crystal & space group & system & measured & functional & remark & result \\
\hline
ordered Hf$_{0.5}$Ti$_{0.5}$Si & Cmmm, #65 & - & - & PBEsol+SOC & doubtful & average v$_{F}$ 3.986 10⁵ m/s \\
AuScSe$_{2}$ & I4$_{1}$/amd, #141 & - & - & PBE & - & calculated bandgap energy 0.00 eV \\
RbCsPtI$_{6}$ & F$\bar{4}$3m, #216 & - & - & PET-OMat-S (machine-learned potential) & without LO-TO splitting & top zone-centre optical mode 172 cm⁻¹ \\
SrCaZr$_{2}$O$_{6}$ & P4/mmm, #123 & - & - & PBEsol & - & calculated smallest direct gap 3.576 eV \\
ZrWC$_{2}$ & Pmm2, #25 & -2% uniaxial strain parallel to [001] & - & MACE-MPA-0 (machine-learned potential) & - & volume per atom 11.5 Å³/atom \\
CeZn5 & P6/mmm & +2.4% biaxial strain in the (11-20) plane & - & RPBE+D3 & doubtful & DOS within ~0.2 eV of E$_{F}$ 1.157 states/eV per atom; spin polarization around the Fermi energy 61.21 % \\
MnFePd2 & I-4m2 & - & - & r2SCAN+rVV10 & - & net magnetization 0.19 μB per atom \\
phenacite-type germanium nitride & - & - & - & PBE & - & Debye temperature from elastic constants 560.0 K \\
ordered In$_{0.25}$Al$_{0.75}$N & Cm, #8 & - & - & HSE06@PBE & - & calculated smallest direct gap 3.486 eV \\
WMoO6 & P21/m & - & - & HSE06@PBE & - & calculated bandgap energy 2.63 eV \\
PtNiCu$_{2}$Al$_{4}$ & Pmmm, #47 & - & - & LDA & doubtful: it includes the strain energy of another functional's geometry & heat of formation -0.51 eV/atom \\
ordered Ga$_{0.6}$In$_{0.4}$P & R3m, #160 & - & - & LDA & - & hole effective mass (harmonic mean over directions) 0.169 m_e \\
SrSnTi$_{2}$O$_{6}$ & P4/mmm, #123 & - & - & MACE-MPA-0 (machine-learned potential) & - & bulk modulus K 179 GPa \\
LaAlTa$_{2}$O$_{8}$ & C2, #5 & biaxial ε$_{∥}$ = +2%, (100) plane & - & r²SCAN & - & electron effective mass 1.20 m_e \\
PbSnSSe & Pmm2, #25 & biaxial ε$_{∥}$ = -0.75%, (001) plane & - & optB86b-vdW & - & strain energy per atom 0.984 meV per atom; direction-averaged in-plane stress σ$_{ip}$ (positive for tension) -0.739 GPa \\
Sr$_{4}$Al$_{2}$PN & Amm2, #38 & - & - & r²SCAN & - & volume per atom 29.4 Å³/atom \\
PbMgSe$_{2}$ & P3m1, #156 & - & - & GLLB-SC & - & hole effective mass (harmonic mean over directions) 0.592 m_e \\
Cd$_{2}$HgTe$_{3}$ & C222, #21 & biaxial ε$_{∥}$ = +1%, (001) plane & - & PBE & - & unit-cell parameter a 6.698 Å; cell length b 20.09 Å; c-axis length 6.544 Å; D$_{calc}$ 6.096 g/cm3; average nearest-neighbor distance ⟨d$_{NN}$⟩ 2.876 Å; d$_{min}$(Te–first shell) 2.874 Å \\
TaNb$_{2}$N$_{3}$ & Cm, #8 & - & - & optB88-vdW & - & DOS within ~0.2 eV of E$_{F}$ 0.086 states/eV per atom \\
Sr2InVS6 & Pmm2 & at 4 GPa & - & PBEsol0 & - & calculated bandgap energy 0.99 eV \\
Fe$_{7}$Ru & P$\bar{6}$m2, #187 & under an applied pressure of 4 GPa & - & r²SCAN & doubtful & DOS within ~0.2 eV of E$_{F}$ 1.057 states/eV per atom \\
wurtzite ZnS & P63mc & - & ZnS (F-43m): highest zone-centre phonon 278 cm⁻¹ (at 16 K, by Raman scattering) & RPBE+U & without LO-TO splitting & top zone-centre optical mode 309 cm⁻¹ \\
MnGaGe & P4/nmm, #129 & +1% (100) biaxial strain, out-of-plane dimension fixed & unstrained MnGaGe (P4/nmm): net moment 0.553 μB/atom (at 4.2 K, from the saturation magnetisation) & PBE & - & net magnetization 0.69 μB per atom \\
CaMgFeH$_{6}$ & F$\bar{4}$3m, #216 & - & - & LDA & - & shear modulus (VRH average) 54.75 GPa; polycrystalline Young's modulus (Hill) 132.8 GPa; elastic modulus C$_{11}$ 162.9 GPa; elastic modulus C$_{12}$ 34.37 GPa; elastic modulus C$_{44}$ 49.18 GPa \\